| Formula | Symmetry | System | Method | Remark | Result |
|---|---|---|---|---|---|
| V12PtMg5O36 | P-1 | - | DD-r²SCANH with spin-orbit coupling | - | calculated electronic band gap 2.3 eV |
| strontium selenite | P21/c | - | HSE06 | - | calculated lowest direct bandgap 5.95 eV |
| NaHoTi2O6 | P21/m | - | HSE06 | 4f levels left out | calculated electronic band gap 3.9 eV |
| SnIn2Ru | P42/mnm | - | r²SCAN | - | shear modulus G 46 GPa; E 118 GPa |
| Sc2SiAs | I41/amd | - | r²SCAN | - | shear modulus G 59 GPa; E 146 GPa |
| Ag3Ge2Si3P6 | I-43m | - | r²SCAN | - | compression modulus 80 GPa |
| Zn3Ni2Y (10-10) surface | P6/mmm | spin-paired calculation | GGA-PBEsol | - | E_surf 1.5 J m-2 |
| cadmium hydroxyfluoride | Pnma | - | HSE06 | - | calculated lowest direct bandgap 3.75 eV; calculated fundamental gap including spin–orbit effects 3.75 eV |
| NdCoSiF | P4/nmm | - | r²SCAN | - | shear modulus G 72 GPa; E 181 GPa |
| In15GeIrSi7O40 | P1 | - | r²SCANh | - | calculated fundamental gap including spin–orbit effects 1.59 eV |
| NbKO2 | P-62m | - | r²SCAN | - | D_calc 5.18 g/cm³; energy above the convex hull of competing phases 128 meV per atom; cohesive energy of the solid 5.46 eV atom⁻¹ |
| RuMg3I8 | R-3m | - | HSE06+D3 | - | calculated electronic band gap 2.6 eV |
| SrCdSiSe4 | Ama2 | - | r²SCAN | - | cell volume per atom 28 Å³ per atom |
| BiRaNaTe3 | Cmcm | - | HSE06 | - | calculated electronic band gap 1.3 eV |
| SnBaN2 | P212121 | - | r²SCAN+rVV10 | - | formation energy from the elements -0.5 eV atom⁻¹ |
| Pd7CdBrF15 (001) surface | P1 | - | r²SCAN | - | E_surf 0.6 J m-2 |
| VTi8B18 | P6/mmm | - | r²SCAN | - | shear modulus G 265 GPa; E 596 GPa |
| YSb3Se6 (10-2) surface | P21/m | - | r²SCAN+rVV10 | - | E_surf 0.3 J m-2 |
| lithium dihydrogen arsenate | C2/m | - | HSE06 | - | calculated electronic band gap 4.8 eV |
| K2InHF2S2 (100) surface | C2221 | - | r²SCAN+rVV10 | - | ionization energy 6.2 eV |
| LaNaSi4 | P-3m1 | - | r²SCAN | - | cell volume per atom 22 Å³ per atom |
| niningerite (magnesium sulfide) | - | - | r²SCAN+U, scaled to measurement | - | Mn²⁺ luminescence energy from r2SCAN+U 1.83 eV |
| CdCuW4Ta4 | C2/m | - | r²SCAN | - | cell volume per atom 17 Å³ per atom |
| GaCo3Ge2 | P6/mmm | - | r²SCAN | - | cell volume per atom 14 Å³ per atom |
| SnAl2BeN4 | I-42m | H in an interstitial position | r²SCAN | - | interstitial hydrogen binding energy -2.14 eV; effective volume of one added hydrogen atom 7.6 Å³ |
| Ca3MgHfSi3O12 | Ia-3 | - | an estimate of Ce³⁺'s light (r²SCAN+U ΔSCF and a learned potential's force constants, scaled to measurement) | - | estimated Ce³⁺ 5d–4f photoluminescence (PL) energy 2.40 eV |
| BaReO3 | Pm-3m | - | HSE06 | - | calculated lowest direct bandgap 2.84 eV; calculated fundamental gap including spin–orbit effects 2.20 eV |
| RbTlSn2O3 | P213 | - | HSE06 with spin-orbit coupling | - | HSE06 direct–fundamental gap difference including SOC 0.04 eV; HSE06 band gap reduction due to spin-orbit coupling 0.08 eV |
| Sr2NiPdB2N2 | Pccm | - | r²SCAN | - | net magnetic moment μ 0.0 Bohr magnetons per atom |
| Li2MgSe2 | P42/nmc | - | DD-r²SCANH with spin-orbit coupling | - | calculated electronic band gap 4.5 eV |
| Ru7Ti4As6 | Im-3m | - | revTPSS | - | formation energy from the elements -0.6 eV atom⁻¹ |
| NiSr2NaCl3 | P4/mmm | - | r²SCAN+rVV10 | - | net magnetic moment μ 0.0 Bohr magnetons per atom |